Simulation summary

compound	symmetry	system	experiment	method	volume per atom [Å³ per atom]
Ge4SeSn3Te6	C2/m, #12	-	-	r²SCAN	28.8
Nb-Co-Pt compound Nb3Co8Pt	P3m1, #156	under 3 GPa	-	r²SCAN	12.5
O'3-NaNiO2	C2/m	-1.5% biaxial strain in the (001) plane	unstrained NaNiO2 (C2/m): volume = 9.98 Å³/atom (diffraction)	PBEsol	9.6
Ba-Ir-Ga compound BaIrGa2	Cmmm, #65	-	-	SevenNet-0 (machine-learned potential)	24.0
L21 CuNi2Sn	-	+1.5% [001] uniaxial strain	unstrained CuNi2Sn (Fm-3m): volume = 13.05 Å³/atom (diffraction)	LAK	13.7
In6AsSb5	Pmmm	-	-	PET-OMat-S (machine-learned potential)	27.1
hexagonal close-packed ruthenium	-	+0.75% [11-20] uniaxial strain	unstrained Ru (P63/mmc): volume = 13.55 Å³/atom (diffraction)	PBEsol	13.4
Pd6BBi2	Fm-3m	-	-	TM	16.2